Computed values

Calculations on Y2S3 (space group Pnma) with r2SCAN+rVV10 yield a volume of 21.4 Å^3/atom. In experiments on Y2S3 (P21/m), the volume is 23.57 Å³/atom (293 K, diffraction). With r2SCAN+rVV10, we obtain for Cs3ScBr6 (space group P21/c) a net spin moment of 0.00 Bohr magnetons per atom. Calculations on BaLaPt2Si2 (space group P21) with r²SCAN yield a net spin moment of 0.00 Bohr magnetons per atom. Calculations on a ScPb(100) slab (space group Fm-3m) with r2SCAN+rVV10 yield a vacuum work function of 4.50 eV. Calculations on 4H-SiC with 4 C added and 1 Si removed (q = −2, structure 742333) with PBEsol yield a relative energy (starting structure = 0) of 1.50 eV. Calculations on silicon nitride imide (Si2N3H) (space group Cmc2_1) with r2SCAN+rVV10 yield a density ρ of 2.77 g/cm^3, an energy above the convex hull of competing phases of -15 meV/atom and a cohesive energy of 5.53 eV/atom. Calculations on a TiNb2SnH2(120) slab (space group Ama2) with r2SCAN+rVV10 yield a surface energy σ of 2.00 J m⁻². Calculations on LiCrGe2O6 (space group Cm) with r2SCAN+U yield a theoretical direct gap E_g^dir of 2.76 eV. With GGA-PBE, we obtain for Nb3S4 (space group P6_3/m) a net spin moment of 0.00 Bohr magnetons per atom. Calculations on YPaO4 (space group I41/amd) with r2SCAN+rVV10 yield a density ρ of 8.33 g/cm^3, an energy above the convex hull of competing phases of -157 meV/atom and a cohesive energy of 7.84 eV/atom. With r²SCAN, we obtain for a brannerite-type magnesium metavanadate(111) slab a surface energy σ of 0.74 J m⁻². Calculations on MoS2 grown at 700 °C (anion share 0.3) with Nb at a doping level of 10^19 cm⁻³ with r2SCAN yield a log10 of the free hole concentration p in cm⁻³ of 18.46, a log₁₀ of the solute saturation concentration in cm⁻³ of 20.13 and a supersaturation (μ − μ_sat) of -0.513 eV. Calculations on Tl3AlF6 (space group C2/m) with HSE yield a theoretical direct gap E_g^dir of 5.15 eV. Calculations on Hg3Te2IBr (space group C2/m) with r2SCAN+rVV10 yield a net spin moment of 0.00 Bohr magnetons per atom. With r²SCAN, we obtain for Hf3GeO8 (space group I-42m) a formation energy per atom of -3.30 eV/atom. Calculations on Si: the Si(001) surface with 1 B and 2 Ga added, structure 2fc0cb with PBEsol yield a relative energy (starting structure = 0) of 0.34 eV. Calculations on Pb2OSe (space group Pnma) with r²SCAN yield a volume of 25.0 Å^3/atom. With r²SCAN, we obtain for Pt5InAs (space group P4/mmm) a formation energy per atom of -0.40 eV/atom. With GGA-PBE, we obtain for PtPb4 (space group P4/nbm) a net spin moment of 0.00 Bohr magnetons per atom. Calculations on Be2PoTe (space group P3m1) (gap: HSE06, wavelength: 589, thickness: 500) with an independent-particle absorption spectrum (r2SCAN+rVV10, shifted to HSE06's gap) yield a theoretical absorption onset offset E_onset − E_g of 0.52 eV, a difference in optical absorption threshold between polarizations of 0.45 eV, an absorption coefficient at 589 nm of 0.00 per μm, a photovoltaic efficiency limit for an absorber thickness of 500 nm of 4.3 %, a real part of the complex refractive index at 589 nm of 2.92 and an optical birefringence at 589 nm of 0.040. With optB86b-vdW, we obtain for Mo2CCl2 (space group R-3m) a theoretical energy gap of 0.00 eV. Calculations on BiCd2InO6 (space group R3) with HSE yield a theoretical direct gap E_g^dir of 1.63 eV. With r2SCAN+rVV10, we obtain for TiSiSe (space group Pnma) a net spin moment of 0.00 Bohr magnetons per atom. With r2SCAN+rVV10, we obtain for half-Heusler TiIrAs (space group F-43m) a density ρ of 10.27 g/cm^3, an energy above the convex hull of competing phases of -59 meV/atom and a cohesive energy of 6.14 eV/atom.